DFT results

At the DFT-LDA level, cubic ordered GaSb$_{0.75}$As$_{0.25}$ (space group P$\bar{4}$3m) shows a calculated energy gap of 0.0 eV. When GaSb0.75As0.25 (alloy, F-43m) is measured, the band gap is 0.68 eV (polycrystal, 300 K, optical).
According to DFT (PBEsol), the Bh-ordered CoPt (11$\bar{2}$0) surface (9.4 Å thick layer) has a work function Φ of 4.9 eV.
According to DFT (PBEsol), the (0001) surface of hcp Rh (space group P63/mmc) (10.8 Å film) has an electronic DOS in a window of about ±0.2 eV centered on the Fermi energy of 1.672 states/eV per atom.
According to HSE06 hybrid DFT, the (110) surface of LiAlH4 (space group P-43m) (8.5 Å film) has a calculated energy gap of 4.9 eV.
According to r2SCAN meta-GGA, the monoclinic ordered Ga$_{0.4}$Al$_{0.6}$P (0 1 0) surface (space group Cm) (7.7 Å thick layer) has an IP of 5.9 eV.
According to DFT (PBEsol), the (10-10) surface of InBi (space group P63/mmc) (10.8 Å film) has an average nearest-neighbor distance of 3.082 angstrom, a slab thickness d between the centres of the outermost atoms of 10.03 angstrom and a minimum nearest-neighbour distance of 3.047 angstrom.
According to DFT (PBEsol), monoclinic GeCSi$_6$ (space group Cm) has an electronic DOS in a window of about ±0.2 eV centered on the Fermi energy of 0.064 states/eV per atom.
According to LDA+U, O$_\text{F}$ (site 5 of 5) in monoclinic NaCoZr$_2$F$_{11}$ (space group C2/m) (O doping level: 9.09%) has a calculated maximum gap around the Fermi energy of 2.265 eV and a calculated energy gap between occupied and unoccupied states of 0.447 eV.
At the r2SCAN meta-GGA level, the orthorhombic ordered Zr$_{0.5}$Ti$_{0.5}$Si$_2$ (0 1 0) surface (space group Amm2) (7.2 Å thick layer) shows a work function Φ of 4.4 eV.
At the DFT (PBEsol) level, the rhombohedral GaAlO$_3$ (11$\bar{2}$0) surface (space group R3c) (7.3 Å thick layer) shows a calculated energy gap of 2.3 eV. As measured, GaAlO3 (alloy, R-3c) has a band gap of 6.45 eV (film, XPS energy-loss onset).
According to DFT (PBE), a (001) film of TiRuGe (about 12 Å thick (on the ordered crystal's own axes), with Ta for the outermost Ti) has a work function Φ of 3.6 eV.
At the DFT-LDA level, a two-dimensional (2D) nanosheet of monoclinic HfZrSe$_2$Te$_2$ (space group Pm) (number of layers: 2) (remark: doubtful: the k-mesh, or the interpolation on it, may be too coarse) shows an electronic DOS in a window of about ±0.2 eV centered on the Fermi energy of 0.196 states/eV per atom.
According to DFT (PBEsol), hexagonal Cs2TiPCl(11-20) (space group P-6m2, hexagonal) (8.5 Å film) has a calculated energy gap of 0.0 eV.
At the DFT (PBE) level, In$_\text{Sn}$ in monoclinic Ni$_3$Cd$_2$Sn$_2$ (space group C2/m) (In doping level: 10%) shows an electronic DOS in a window of about ±0.4 eV centered on the Fermi energy of 0.615 states/eV per atom.
At the DFT (PBEsol) level, Ag2NbAsO6 (space group R32) shows an electronic DOS in a window of about ±0.4 eV centered on the Fermi energy of 0.128 states/eV per atom.
According to PET-OMat-S (machine-learned potential), rhombohedral IrCo$_6$ (space group R$\bar{3}$) (remark: without LO-TO splitting) has a maximum zone-center phonon frequency (no LO-TO splitting) of 234 cm-1.